First-principles data

wurtzite CdTe (P63mc) by DFT (r2SCAN) → mean atomic volume 35.3 Å³ per atom [measured: CdTe (F-43m): volume = 34.01 Å³/atom (diffraction)]
Tl2ZnHfS4 (C2/m) by MACE-MPA-0 (machine-learned potential) (remark: without LO-TO splitting) → ω_max(Γ) 302 cm⁻¹
AlO6ScY2 (#187), +1% biaxial strain in the (0001) plane, other dimensions held by MACE-MPA-0 (machine-learned potential) → E_strained − E_unstrained 2.574 meV atom⁻¹, direction-averaged in-plane stress σip (positive for tension) 3.107 GPa
S3TeWZr (#156) by DFT (LDA) → DOS within ~0.2 eV of EF 0.608 states/eV per atom
LiSbTe2 (#166), -3% biaxial strain in the (0001) plane, other dimensions held by LAK → calculated Eg (direct) 1.093 eV
Al2LaLuO6 (#121) by DFT (LDA) → ΔHf -3.65 eV per atom
AlCoNbRu (#99) by DFT (PBEsol) → lowest optical phonon frequency at Γ (imaginary shown as negative) 162.5 cm⁻¹
BaMnSb2 (I4/mmm) by DFT (PBE) → mean atomic volume 30.5 Å³ per atom [measured: volume = 31.22 Å³/atom (diffraction)]
Cl2NiO8, free-standing 2D crystal, +0.5% biaxial strain in its plane by DFT (PBEsol) → magnetization M 0.18 μB per atom
germanium selenide, free-standing 2D crystal, +6% uniaxial strain along a shortest lattice vector by DFT (PBEsol) → lateral strain ε_lat (in-plane) -3.461 %
calcium disilicide (#212) by DFT (PBE) → bulk modulus B 63 GPa
ordered Cd0.5Zn0.5Ga2O4 (#12), +1% biaxial strain in the (001) plane, other dimensions held by PBE+D3(BJ) → electron band mass 0.17 mₑ
ordered Ta0.5Nb0.5N (#5), +0.5% biaxial strain in the (010) plane by DFT (PBE) → first-shell Ta bond distance (max.) 2.180 Å, perpendicular strain ε⊥ along the (010) normal -0.346 %
Cr3KO8 (#12), -1% uniaxial strain along [001] by DFT (PBEsol) → mean atomic volume 14.7 Å³ per atom [measured: unstrained Cr3KO8 (C2/m): volume = 14.89 Å³/atom (diffraction)]
Si7C6Ge (R3m), at 8 GPa by rev-vdW-DF2 (remark: doubtful: the cell's symmetry or starting geometry may have kept it from a lower structure) → lattice constant a 3.059 Å, c 57.22 Å, calculated density 3.667 g/cm^3, mean nearest-neighbor separation 1.908 Å, shortest Ge–neighbor distance in the first coordination shell 2.398 Å, first-shell Ge bond distance (max.) 2.398 Å
FeNiPt (#156), +1.6% biaxial strain in the (11-20) plane by DFT (PBEsol) → calculated band gap 0.00 eV